VIr3 in Pm-3m, As substituting for Ir, 1 in 24; DFT-HSE06; mean density of states in a window of roughly ±0.4 eV centred on E_F: 0.409 states/eV per atom
SnGeTe₃, substitutional aluminum on the germanium site (AlGe) in a sheet, 1 in 6; DFT-HSE06 (remark: doubtful: the average over energy may be far from the value at the Fermi level itself, and can even change the other way); mean density of states in a window of roughly ±0.4 eV centred on E_F: 0.333 states/eV per atom
Ti5Ge3 in P63/mcm; vdW-DF3-opt1; mean density of states in a window of roughly ±0.4 eV centred on E_F: 0.772 states/eV per atom
Pt6AgIn in P4/mmm, neutral Pt-on-In antisite, 32-atom cell; DFT-HSE06; mean density of states in a window of roughly ±0.4 eV centred on E_F: 0.691 states/eV per atom
Ti₂SiN in R3̄m, #166; BEEF-vdW; mean density of states in a window of roughly ±0.4 eV centred on E_F: 0.734 states/eV per atom
MgNi₄As₂ in P4₂/mnm, #136, neutral nickel antisite on the magnesium site (NiMg), 28-atom cell; DFT-HSE06; mean density of states in a window of roughly ±0.4 eV centred on E_F: 0.400 states/eV per atom
Sr₂ScZrO₆ in C2/m, #12, substitutional nitrogen on the oxygen site (NO) (3-fold site), 1 in 18; DFT-r2SCAN; mean density of states in a window of roughly ±0.4 eV centred on E_F: 0.653 states/eV per atom
La₂HfRuAs₂O₂ in P4̄m2, #115; TM; mean density of states in a window of roughly ±0.4 eV centred on E_F: 0.270 states/eV per atom
NbSe₂ (niobium diselenide) in P6₃/mmc, #194, substitutional bismuth on the niobium site (BiNb) (site 2 of 2), 1 in 12; r2SCAN+D3(BJ); mean density of states in a window of roughly ±0.4 eV centred on E_F: 0.551 states/eV per atom
La₃NiAl₅ in P6̄2m, #189, substitutional tin on the aluminum site (SnAl) (6-fold site), 6.67% Sn; v2-sregTM; mean density of states in a window of roughly ±0.4 eV centred on E_F: 0.639 states/eV per atom
FePd₂Ni₅ in Pbam, #55; DFT-HSE06 (remark: doubtful: the cell isn't fully relaxed); mean density of states in a window of roughly ±0.4 eV centred on E_F: 0.326 states/eV per atom; spin polarization around the Fermi energy: -44.79 %; largest local spin magnetic moment μ_spin: 3.620 μB
Ni₅SbGe₂S₈ in P4̄2m, #111, middle pair; HSEsol; mean density of states in a window of roughly ±0.4 eV centred on E_F: 0.506 states/eV per atom
Ag₁₇Cu₃ in P1, #1, substitutional cadmium on the silver site (CdAg) (site 13 of 17), 1 in 34; DFT-HSE06; mean density of states in a window of roughly ±0.4 eV centred on E_F: 0.223 states/eV per atom
PdTe (palladium monotelluride) in R3̄m, #166; mBEEF; mean density of states in a window of roughly ±0.4 eV centred on E_F: 0.484 states/eV per atom
MoSi₂O₆ in C2/c, #15; DFT-r2SCAN (remark: doubtful: the cell isn't fully relaxed); mean density of states in a window of roughly ±0.4 eV centred on E_F: 0.084 states/eV per atom
Hf₂ZrNi in P4/mmm, #123, substitutional cobalt on the nickel site (CoNi), 1 in 8; DFT-r2SCAN; mean density of states in a window of roughly ±0.4 eV centred on E_F: 0.925 states/eV per atom
CeIrIn₅ in P4/mmm, #123; HSE12; mean density of states in a window of roughly ±0.4 eV centred on E_F: 0.272 states/eV per atom; spin polarization around the Fermi energy: -4.44 %; largest local spin magnetic moment μ_spin: 0.981 μB
FeNi₇ in P4/mmm, #123, neutral vacancy on the nickel sublattice (VNi) (site 1 of 3), 32-atom cell; DFT-PBEsol; mean density of states in a window of roughly ±0.4 eV centred on E_F: 1.244 states/eV per atom; spin polarization around the Fermi energy: -55.95 %; cell spin magnetic moment: 27.57 μB; largest local spin magnetic moment μ_spin: 2.857 μB
Mg₂WRh₃ in P4/mmm, #123, substitutional ruthenium on the rhodium site (RuRh) (next to 8 Mg and 4 Rh), 1 in 12; DFT-HSE06; mean density of states in a window of roughly ±0.4 eV centred on E_F: 0.514 states/eV per atom
SrCa₂LaIr in P4/mmm, #123, substitutional scandium on the strontium site (ScSr), 16.7% Sc; DFT-PBEsol; mean density of states in a window of roughly ±0.4 eV centred on E_F: 0.810 states/eV per atom
HfZrTiNi₄As₂P₂ in Pm, #6; DFT-HSE06 (remark: doubtful: the average over energy may be far from the value at the Fermi level itself, and can even change the other way); mean density of states in a window of roughly ±0.4 eV centred on E_F: 0.178 states/eV per atom
CsCoCl₃ (cesium cobalt trichloride) in P6₃/mmc, #194; DFT-PBEsol; mean density of states in a window of roughly ±0.4 eV centred on E_F: 0.671 states/eV per atom; spin polarization around the Fermi energy: -80.82 %; largest local spin magnetic moment μ_spin: 2.433 μB [experiment: ordered moment = 3.11 μB (for Co, extrapolated to 0 K, by neutron diffraction, on a single crystal)]
hexagonal gallium telluride in P6₃/mmc, #194, substitutional chlorine on the gallium site (ClGa), 1 in 16; SG4; mean density of states in a window of roughly ±0.4 eV centred on E_F: 0.199 states/eV per atom
AuCu₄Sn in F4̄3m, #216, neutral vacancy on the gold sublattice (VAu), 24-atom cell; HSEsol; mean density of states in a window of roughly ±0.4 eV centred on E_F: 0.312 states/eV per atom